Simulation summary

Crystal & Space group & Case & Method & Remark & Computed lowest direct band-gap energy E_dir [eV] & experiment \\
\hline
HgZnC2O6 & R-3 & - & HSE06@PBE & - & 4.132 & - \\
B4N3P & Pmm2 & - & PBEsol & doubtful: the gap is so narrow that the bands may be crossed or inverted & 0.237 & - \\
InGaAl4N6 & P3m1 & - & HSE06@PBE & - & 2.616 & - \\
WMoS3Se & P3m1 & - & HSE06 & - & 1.512 & - \\
cubic WO3 & - & ε_biax = +1% in the (110) plane & PBE0@PBE & - & 3.723 & unstrained WO3 (P21/c): smallest direct gap 3.5 eV (direct optical gap, photoelectrochemical) \\
AlBNP & P3m1 & ε_biax = -1% in the (0001) plane & HSE06@PBE & - & 2.192 & - \\
ScInN2 & R-3m & -1% biaxial strain in the (10-10) plane & PBE & - & 2.373 & - \\
HfGeSi4O12 & C2 & - & HSE06 & - & 6.585 & - \\
galena (PbS) & Fm-3m & uniaxially strained by -1.5% along [001] & GLLB-SC & - & 0.855 & unstrained PbS (rocksalt, Fm-3m): smallest direct gap 0.41 eV (300 K, direct) \\
rock-salt YN & Fm-3m & - & HSE03 & - & 1.316 & smallest direct gap 1.45 eV (powder, optical absorption edge) \\
As4Se3S3 & - & atomically thin sheet, -1% uniaxial strain along the shortest lattice vector & HSE06 & - & 3.057 & - \\
Ta2O5 & Cmmm & +2% biaxial strain in the (100) plane & HSE06@PBE & - & 4.412 & unstrained Ta2O5 (Amm2): band gap 4.0 eV (powder, diffuse reflectance) \\
LiNbO3-type LiTaO3 & - & uniaxially strained by +0.8% along [0001] & PBEsol & - & 3.793 & unstrained LiTaO3 (R3c): smallest direct gap 4.9 eV (298 K) \\
Ge5Si3 & P3m1 & - & GW (G0W0 from PBE) & - & 0.870 & - \\
WSeTe & P-6m2 & ε_biax = -1.5% in the (0001) plane & rev-vdW-DF2 & - & 0.693 & - \\
YIn5N6 & P2/m & with the lattice vectors of YSc5N6 & HSE06 & - & 1.796 & - \\